Calculated properties

Experiment gives unstrained NaNbO3 (Pbcm) a volume of 11.92 Å³/atom (diffraction). DFT-PBEsol gives NaNbO3 (R3m) (+2.4% biaxial strain in the (0001) plane) a volume of 12.7 Å^3/atom.
MACE-MPA-0 (machine-learned potential) gives a two-dimensional (2D) nanosheet of ZrSe2 (uniaxial ε = -2.4% along the shortest lattice translation) (remark: without LO-TO splitting) a top zone-centre optical mode of 241 cm⁻¹.
PBE+D3 predicts that AgAlCl4 (No. 112) has a computed bandgap of 3.51 eV.
PET-OMat-S (machine-learned potential) predicts that cubic BaTiO3 (strained +1.2% in shear between [001] and [110]) has an E_strain of 0.718 meV/atom and a shear stress τ of 1.438 GPa.
DFT-PBEsol predicts that Mn2FeCo (No. 71) ((001) biaxial strain, ε = +0.8%) has a distance from Fe to its farthest first-shell neighbor of 2.418 angstrom and a strain perpendicular to the (001) plane of -0.549 %.
PBE+D3(BJ) predicts that rock-salt InSe (Fm-3m) has a N(E) within ~0.2 eV of EF of 0.488 states/eV per atom, an average vF of 8.589 10⁵ m/s, a GH of 16.47 GPa, an aggregate Young's modulus Y (VRH) of 45.06 GPa, a stiffness matrix element C11 of 84.08 GPa and a stiffness matrix element C12 of 43.35 GPa.
DFT (LDA) gives KRbAu2 (No. 225) ((001) biaxial strain, ε = -2.4%) a volume of 27.5 Å^3/atom.
vdW-DF predicts that Mg4ZnO5 (R-3m) has a computed bandgap of 3.79 eV.
In experiments on InGaP2 (phase not stated), the band gap is 1.83 eV (p-type). rev-vdW-DF2 gives chalcopyrite InGaP2 (No. 122) a computed bandgap of 1.04 eV.
hybrid DFT (HSE06) gives a sheet of MnBiSbTe4 (+3.6% biaxial strain in its plane) a conduction band minimum below the vacuum level of 4.44 eV.
When SrO (Fm-3m) is measured, the volume is 17.19 Å³/atom (298 K, diffraction). PBE+D3(BJ) predicts that SrO (No. 194) has a volume of 16.8 Å^3/atom.
DFT-PBEsol predicts that Mo5Ag2 (No. 69) ((001) biaxial strain, ε = -2.25%) has a volume of 15.3 Å^3/atom.
RPBE predicts that LaCd2Ge2 (No. 164) has a N(E) within ~0.2 eV of EF of 0.468 states/eV per atom.
SCAN predicts that Sn3PtS8 (No. 164) has a computed minimum direct band gap of 1.634 eV.
MACE-MPA-0 (machine-learned potential) gives VHI (P63/mmc) a stiffness matrix element C44 of 1.78 GPa.
AM05 gives Fe (No. 225) (remark: doubtful) a N(E) within ~0.2 eV of EF of 1.577 states/eV per atom and an average vF of 3.812 10⁵ m/s.
DFT (LDA) predicts that Mn2PI (No. 156) has a magnetic moment per atom of 0.02 μB per atom.
DFT-PBEsol predicts that TiNiSi2 (No. 123) (+1.6% strain applied along the [001] axis) has a mean transverse normal strain of -0.472 %.
DFT (LDA) gives MgCd2ZnO4 (R3m) a computed bandgap of 0.20 eV.
In the lab, GaAlO3 (alloy, R-3c) shows a band gap of 6.45 eV (film, XPS energy-loss onset). HSE06@PBE predicts that GaAlO3 (No. 155) has a computed bandgap of 5.80 eV.
DFT (r2SCAN) gives BaCaSn2O6 (No. 123) a density of 6.251 g/cm³, a nearest-neighbor distance averaged over all atoms of 2.204 angstrom, a cell parameter a of 5.774 angstrom, a cell length c of 4.070 angstrom and a mean distance between the calcium site and the 12 closest atoms of 2.857 angstrom.
As measured, HfS2 (P-3m1) has a density of 6.03 g/cm³. DFT-PBE predicts that HfS2 (No. 137) has a density of 6.568 g/cm³, a nearest-neighbor distance averaged over all atoms of 2.528 angstrom, a cell parameter a of 4.374 angstrom, a cell length c of 6.412 angstrom and a mean distance between the sulfur site and the 2 closest atoms of 2.528 angstrom.
PBEsol+D3 gives BaZnSe2 (P3m1) (at 0.5 GPa) a volume of 30.6 Å^3/atom.
As measured, SiC (cubic, F-43m) has a smallest direct gap of 6.0 eV (300 K). hybrid DFT (HSE06) gives 4H-SiC (P63mc) a computed minimum direct band gap of 4.422 eV.
DFT-PBE gives YGaP2 (No. 156) a hole eff. mass (directional harmonic avg.) of 1.685 m₀.
PBE+U predicts that LiNb2VO8 (No. 59) has a formation enthalpy of -2.74 eV/atom.
DFT (LDA) gives SrAl2TiO6 (No. 123) (at the lattice parameters of SrFe2TiO6) a computed bandgap of 0.26 eV.
DFT (r2SCAN) gives Ir3Pd (Pm-3m) a N(E) within ~0.2 eV of EF of 1.573 states/eV per atom, an average vF of 3.735 10⁵ m/s, a GH of 149.7 GPa, an aggregate Young's modulus Y (VRH) of 389.4 GPa, a stiffness matrix element C11 of 480.0 GPa and a stiffness matrix element C12 of 247.4 GPa.
DFT-PBE predicts that PbCaZr2O6 (Cmmm) has a wavenumber of the lowest-lying optical phonon at the Brillouin zone centre (negative if imaginary) of -116.7 cm⁻¹.
DFT-PBEsol gives a two-dimensional (2D) nanosheet of Ga4Te2SeS (uniaxial ε = +2% along the shortest lattice translation) an E_strain of 2.327 meV/atom and a 2D uniaxial stress σ (positive in tension) of 1.235 N/m.
PBE+D3(BJ) gives orthorhombic SiS2 (No. 72) ((001) biaxial strain, ε = +0.8%) a hole eff. mass (directional harmonic avg.) of 1.591 m₀, an E_strain of 0.241 meV/atom and a mean in-plane stress σ∥ (positive = tensile) of 0.196 GPa.
DFT-PBE gives TiCrP (No. 189) a N(E) within ~0.2 eV of EF of 0.554 states/eV per atom.